When GaFeY (P4/nmm, tetragonal) (biaxially strained by -2% in the (110) plane) is calculated with PBEsol+DMFT, the largest long-lived d-shell local moment in the paramagnetic state is 0.456 Bohr magnetons, the maximum instantaneous local moment of a d shell is 1.804 Bohr magnetons and the quasiparticle mass renormalization is 1.366. We ran PBEsol on Nb3W3Mo2 (Cmm2) (+2% uniaxial strain along [100]) and found that its N(E) within ~0.2 eV of E_F is 0.582 states/eV per atom, its strain energy is 6.499 meV per atom and its axial stress under uniaxial loading (tensile positive) is 6.484 GPa. When PbSbAsO₆ (P312, trigonal) (with the lattice vectors of BaSbAsO₆) is calculated with PBEsol, the stiffness matrix element C13 is 31.34 GPa, the stiffness matrix element C33 is 98.90 GPa, the stiffness matrix element C44 is 23.26 GPa, the ν_H is 0.295, the longitudinal wave velocity of the polycrystalline aggregate is 4.634 km s⁻¹ and the transverse acoustic velocity v_T in polycrystalline form is 2.498 km s⁻¹. We ran GLLB-SC on Bi₄STe₅ (Cm, monoclinic) and found that its directionally averaged hole effective mass (harmonic mean) is 0.206 mₑ. When C₄H₁₂Br₆O₄Ta₂ (P1̄, triclinic) (under 1 GPa) is calculated with r2SCAN+D3(BJ)-ATM+SOC, the volume per atom is 14 Å³ per atom. Measurements on C4H12Br6O4Ta2 (P-1) at ambient pressure find a volume of 14.38 Å³/atom (100 K, diffraction). We ran LDA on delafossite InAgO₂ and found that its volume per atom is 14 Å³ per atom. In the lab, InAgO2 (R-3m) shows a volume of 14.63 Å³/atom (diffraction). We ran r²SCAN on Nb2Fe3Co (P63/mmc) (remark: doubtful: it includes the strain energy of another functional's geometry) and found that its formation energy is 0.0 eV per atom. We ran GFN1-xTB (tight binding) on Pb₅STe₄ (R3̄m, rhombohedral) ((112̄0)-plane biaxial strain: +2.25%, cell clamped out of plane) and found that its strain energy is 20.16 meV per atom and its average in-plane normal stress (+ tensile, − compressive) is 4.764 GPa. We ran r²SCAN on Bi₂TaYO₈ (Cmmm, orthorhombic) and found that its computed VBM–CBM gap is 0.0 eV. We ran BLYP on Co₄SrP₃ (P4/mmm, tetragonal) (with the lattice vectors of SrRh₄P₃) and found that its N(E) within ~0.2 eV of E_F is 1.019 states/eV per atom. When Al₄NiPtRu₂ (P4mm, tetragonal) is calculated with PBEsol, the softest optical mode frequency at q = 0 (negative if unstable) is 78.18 1/cm. When SnSi4Ge5 (Imm2) is calculated with MACE-MPA-0 (machine-learned potential) (remark: without LO-TO splitting), the maximum zone-center phonon frequency (no LO-TO splitting) is 329 1/cm. When Pt (Fm-3m) (-1.2% uniaxial strain along [001]) is calculated with GFN1-xTB (tight binding), the volume per atom is 17 Å³ per atom. In experiments on unstrained Pt (Fm-3m), the volume is 15.09 Å³/atom (diffraction). We ran PBEsol on Mn₂PbCl₆ (P3̄1m, trigonal) (-2% [0001] uniaxial strain) and found that its average transverse strain is 0.629 %. When Al₂Ti₆PN (C2/m, monoclinic) is calculated with r²SCAN, the N(E) within ~0.2 eV of E_F is 0.632 states/eV per atom. We ran TASK on CuRhO₃ (C2/m, monoclinic) (remark: doubtful: the average over energy may be far from the value at the Fermi level itself, and can even change the other way) and found that its N(E) within ~0.2 eV of E_F is 0.736 states/eV per atom. We ran r²SCAN on Pb₂LiNaS₃ (Cm, monoclinic) and found that its B_0 is 24 GPa. We ran HSE06 on Ga₄Mn₂Hf (Immm, orthorhombic) (remark: doubtful) and found that its formation energy is -0.2 eV per atom. We ran HSE06 on CoLa₂MgC (P4/mmm, tetragonal) (under 6 GPa) and found that its computed VBM–CBM gap is 0.0 eV. We ran r²SCAN on Mn₂Cd₂SeTe₃ (P3m1, trigonal) (with the lattice vectors of Cd₂Zn₂SeTe₃) and found that its maximum local spin moment is 4.451 Bohr magnetons. When Co₃Ge (P6₃/mmc, hexagonal) is calculated with MS-PBEl, the net magnetic moment μ is 1.0 μB per atom. We ran r²SCAN on CuIn2SbSe2 (I-4m2) and found that its stiffness matrix element C44 is 28.34 GPa, its ν_H is 0.322, its longitudinal wave velocity of the polycrystalline aggregate is 3.794 km s⁻¹, its transverse acoustic velocity v_T in polycrystalline form is 1.943 km s⁻¹ and its elastic Debye temperature θ_D is 213.5 K. We ran rVV10 on Sc₄AsTe₄ (C2/m, monoclinic) and found that its computed VBM–CBM gap is 0.0 eV. We ran PBEsol0 on ScGeNO₂ (Imma, orthorhombic) (with the lattice vectors of ScTiNO₂) and found that its computed E_g (direct) is 2.668 eV and its median optical transition energy is 8.002 eV.